Q: What does DD-r²SCANH with spin-orbit coupling give for BiP₂S₇Tl₂ (space group C2/c, No. 15) (on the r2SCAN+rVV10 structure)?
A: The computed minimum direct energy gap is 2.67 eV.

Q: What does HSE06, corrected for spin-orbit coupling give for BaSn2S5 (space group Pccn)?
A: The computed minimum direct energy gap is 2.68 eV.

Task: estimate the optB86b-vdW result for tolbachite (CuCl2) (space group C2/m).
Answer: Cu spin moment 0.46 μ_B
Measurements on it find an ordered moment of 0.5 μB (monoclinic layered, for Cu, 2 K, neutron powder diffraction).

Q: What does HSEsol give for Ni2TiIn (space group Fm-3m)?
A: The Ni spin moment is 0.00 μ_B and the Ti spin moment is 0.00 μ_B.

Task: estimate the G0W0 from r²SCAN result for Zn2P2S6 (space group C2/m) (on the r2SCAN+rVV10 structure).
Answer: computed minimum direct energy gap 3.95 eV

Task: estimate the PBE+D3 result for GdMnO3 (space group Pnma).
Answer: Gd spin moment 6.76 μ_B and Mn spin moment 3.22 μ_B

Q: What does OFR2 give for CsCl-type ITl (remark: without LO-TO splitting)?
A: The highest optical phonon frequency at Γ is 30 cm^-1.
As measured, it has a zone-centre TO phonon of 52 cm⁻¹ (CsCl type).

Q: What does CAM-B3LYP give for half-Heusler LiNZn (on the r2SCAN structure)?
A: The computed minimum direct energy gap is 4.85 eV.
Experimentally, LiNZn (F-43m) has a band gap of 1.98 eV (photoacoustic spectroscopy).

Q: What does LDA give for MnI2 (space group P-3m1)?
A: The lattice parameter a is 3.987 Å and the unit cell dimension c is 6.549 Å.
In the lab, MnI2 (P-3m1) shows a = 4.15 Å (CdI2 type).

Q: What does vdW-DF-cx give for AlSb?
A: The longitudinal elastic wave velocity is 4.69 km s⁻¹, the speed of sound (shear) is 2.63 km s⁻¹ and the Debye temperature θ_D is 280 K.
When it is measured, the longitudinal speed of sound is 4.91 km/s, the transverse speed of sound is 2.84 km/s and the Debye temperature is 292 K.

Q: What does MS2 give for pyrite-type NiS₂ (space group Pa3̄, No. 205)?
A: The volume per atom is 15.4 A^3/atom.
When it is measured, the volume is 15.33 Å³/atom (diffraction).

Task: estimate the optB86b-vdW result for stephanite (Ag₅S₄Sb).
Answer: E_f -0.11 eV/atom

Q: What does r²SCANh give for rock-salt BaO (space group Fm3̄m, No. 225)?
A: The computed band gap E_g is 3.11 eV.
In the lab, BaO (Fm-3m) shows a band gap of 3.8 eV.

Task: estimate the HSE06+D3 result for A15 SnV₃ (space group Pm3̄n, No. 223) (remark: in its own antiferromagnetic order).
Answer: magnetization M 0.00 μB/atom

Q: What does r²SCAN0 give for BaO₁₁Ti₅ (space group P2₁/c, No. 14)?
A: The electronic contribution to the dielectric constant is 4.62.

Q: What does LDA give for LiMnO₄P (space group Pnma, No. 62)?
A: The volume per atom is 10.1 A^3/atom.
When it is measured, the volume is 10.81 Å³/atom (diffraction).

Task: estimate the rVV10 result for Ti5Ge3 (space group P63/mcm).
Answer: volume per atom 16.4 A^3/atom
Experimentally, Ti5Ge3 (P63/mcm) has a volume of 16.06 Å³/atom (diffraction).

Task: estimate the BLYP result for cubic CNb.
Answer: orientation-averaged shear modulus G 186 GPa, polycrystalline elastic modulus E 455 GPa, polycrystalline Poisson's ratio ν 0.223, elastic stiffness c11 578 GPa, elastic stiffness c12 122 GPa and elastic stiffness c13 122 GPa
As measured, it has a shear modulus of 200 GPa (cubic, 293 K), a Young's modulus of 580 GPa, a Poisson's ratio of 0.22 (experiment of Brown et al. 1966), a C11 of 620 GPa (rock salt, single crystal) and a C12 of 200 GPa (rock salt, single crystal).

Q: What does PBE0 give for KTP-type O₅PTiTl?
A: The E_f is -2.48 eV/atom.

Task: estimate the r²SCAN+D3 result for rock-salt SrO (space group Fm-3m).
Answer: electronic contribution to the dielectric constant 3.52
As measured, SrO (Fm-3m) has an electronic permittivity of 3.46.

Q: What does vdW-DF2 give for plattnerite (O₂Pb)?
A: The lattice parameter a is 5.176 Å and the unit cell dimension c is 3.552 Å.
When O2Pb (P42/mnm) is measured, a = 4.945 Å (β, rutile type).

Task: estimate the RPBE result for P2Se5 (space group P21/c) (remark: it relaxed far from the starting structure).
Answer: computed band gap E_g 1.54 eV

Q: What does HSE06 give for sphalerite-type CuF?
A: The magnetization M is 0.00 μB/atom.

Task: estimate the HSE06, corrected for spin-orbit coupling result for S₃SnTl₂ (space group C2/m, No. 12).
Answer: E_f -0.39 eV/atom